optB86b-vdW run on zabuyelite (Li2CO3) (C2/c, monoclinic) finished: volume = 10 Å³/atom; vs measured: volume 9.74 Å³/atom (diffraction)
r2SCAN+rVV10 run on orthorhombic Li2CdI4 (Pnma, orthorhombic) finished: volume = 33 Å³/atom
r2SCAN+U run on monoclinic ZrVO4 (C2/m, monoclinic) finished: volume = 13 Å³/atom
r2SCAN run on tetragonal HfZrTi2Sb2 (I4mm, tetragonal) finished: volume = 20 Å³/atom
r2SCAN+rVV10 run on SrSCl (Cmce) finished: volume = 26 Å³/atom
r2SCAN run on CuAu-ordered CuAlS2 finished: volume = 18 Å³/atom; vs measured: CuAlS2 (I-42d): volume 18.38 Å³/atom (diffraction)
r2SCAN run on rhombohedral Zr2Mo2C3 (R-3m, rhombohedral) finished: volume = 13 Å³/atom
r2SCAN run on LaY2Mg2 (I4/mmm) finished: volume = 31 Å³/atom
r2SCAN+rVV10 run on orthorhombic LaHfRh (Pnma, orthorhombic) finished: volume = 23 Å³/atom
r2SCAN run on orthorhombic FeP4 (C222_1, orthorhombic) finished: volume = 14 Å³/atom; vs measured: volume 14.13 Å³/atom (diffraction)
r2SCAN run on Li5Ni3N3 (P-62m) finished: volume = 11 Å³/atom
r2SCAN run on tetragonal CaSe2 (I4/mcm, tetragonal) finished: volume = 25 Å³/atom